{"compound": "rock-salt SrO", "space_group": "Fm-3m", "system": "r2SCAN-optimized structure", "method": "G0W0@HSE06", "theoretical minimum direct band gap [eV]": 6.20, "experiment": "smallest direct gap = 5.79 eV (at X, at an unstated temperature, by optical measurements, on a single crystal)"}
{"compound": "CrC6O6", "space_group": "Pnma", "method": "DFT (PBEsol)", "theoretical minimum direct band gap [eV]": 3.86}
{"compound": "α-SnSe", "space_group": "Pnma", "system": "after r2SCAN+rVV10 structural relaxation", "method": "G0W0@r²SCAN, plus r²SCAN's shift by spin-orbit coupling", "theoretical minimum direct band gap [eV]": 1.50, "experiment": "smallest direct gap = 1.07 eV (orthorhombic (GeS-type, Pnma), single crystal, 20 K, photoreflectance)"}
{"compound": "zinc-blende CuCl", "space_group": "F-43m", "method": "optB88-vdW", "theoretical minimum direct band gap [eV]": 0.57, "experiment": "band gap = 3.4 eV (zincblende)"}
{"compound": "Ga4SnSe7", "space_group": "Pc", "system": "after r2SCAN+rVV10 structural relaxation", "method": "HLE17", "theoretical minimum direct band gap [eV]": 2.17, "experiment": "band gap = 2.55 eV"}
{"compound": "Ba(IO3)2·H2O", "space_group": "C2/c", "method": "HSE06, corrected for spin-orbit coupling", "theoretical minimum direct band gap [eV]": 5.35}
{"compound": "Ag2In2GeSe6", "space_group": "Cc", "method": "B3LYP", "theoretical minimum direct band gap [eV]": 1.75, "experiment": "optical gap = 1.59 eV (single crystal, 200 K)"}
{"compound": "Cs2CuCl4", "space_group": "Pnma", "method": "HSE06 hybrid DFT", "theoretical minimum direct band gap [eV]": 2.70}
{"compound": "TlSe-type TlS", "system": "after r2SCAN+rVV10 structural relaxation", "method": "mBJ", "theoretical minimum direct band gap [eV]": 1.56, "experiment": "TlS (TlS II, α-NaFeO2 type, R-3m): optical gap = 1.0 eV (298 K, high-pressure phase retained at ambient pressure, uncertainty 0.1 eV, optical absorption)"}
{"compound": "akimotoite (MgSiO3)", "space_group": "R-3", "method": "HSEsol", "theoretical minimum direct band gap [eV]": 8.43, "experiment": "MgSiO3 (enstatite, Pbca): band gap = 8.8 eV (300 K, normal-incidence specular reflectance)"}
{"compound": "columbite NiNb2O6", "method": "revPBE+D3", "remark": "D3 may have made this false", "theoretical minimum direct band gap [eV]": 1.37, "experiment": "band gap = 2.2 eV (columbite-type orthorhombic)"}
{"compound": "goslarite (ZnSO4·7H2O)", "method": "vdW-DF2", "theoretical minimum direct band gap [eV]": 4.28}
{"compound": "yellow-phase CsSnI3", "space_group": "Pnma", "system": "on the r2SCAN+rVV10 structure", "method": "HSE06 hybrid DFT", "theoretical minimum direct band gap [eV]": 2.76}
{"compound": "cubic TiBr4", "method": "HSE06+D3", "theoretical minimum direct band gap [eV]": 3.89}
{"compound": "rock-salt RbH", "space_group": "Fm-3m", "method": "PBE0", "theoretical minimum direct band gap [eV]": 4.62, "experiment": "band gap = 4.91 eV (powder, optical transmission)"}
{"compound": "Er2CdS4 spinel", "method": "HSE06+D3", "remark": "4f levels left out", "theoretical minimum direct band gap [eV]": 2.06, "experiment": "band gap = 1.8 eV (spinel)"}
{"compound": "Ba3Ho2P4S16", "space_group": "Pbcn", "system": "r2SCAN-optimized structure", "method": "DD-r²SCANH", "remark": "4f levels left out", "theoretical minimum direct band gap [eV]": 4.11}
{"compound": "KInS2", "space_group": "C2/c", "system": "on the r2SCAN+rVV10 structure", "method": "r²SCANh", "theoretical minimum direct band gap [eV]": 3.31}
{"compound": "AsI3", "space_group": "R-3", "method": "vdW-DF2", "theoretical minimum direct band gap [eV]": 1.86}
{"compound": "LaCuOS", "space_group": "P4/nmm", "method": "SCAN", "theoretical minimum direct band gap [eV]": 1.93, "experiment": "band gap = 3.14 eV (tetragonal layered LaCuOS-type, powder, optical absorption edge)"}
{"compound": "KAg11V4O16", "space_group": "Pbca", "system": "r2SCAN-optimized structure", "method": "G0W0@r²SCAN, plus r²SCAN's shift by spin-orbit coupling", "theoretical minimum direct band gap [eV]": 2.11}
{"compound": "cubic CeO2", "system": "r2SCAN-optimized structure", "method": "HISS", "theoretical minimum direct band gap [eV]": 4.33, "experiment": "smallest direct gap = 3.27 eV (cubic fluorite, powder, UV-vis absorption)"}
{"compound": "β-CdTeO3", "space_group": "Pnma", "system": "r2SCAN-optimized structure", "method": "LAK", "theoretical minimum direct band gap [eV]": 3.27}
{"compound": "Cs2AgInCl6 double perovskite", "space_group": "Fm-3m", "system": "on the r2SCAN+rVV10 structure", "method": "G0W0@r²SCAN", "theoretical minimum direct band gap [eV]": 3.09}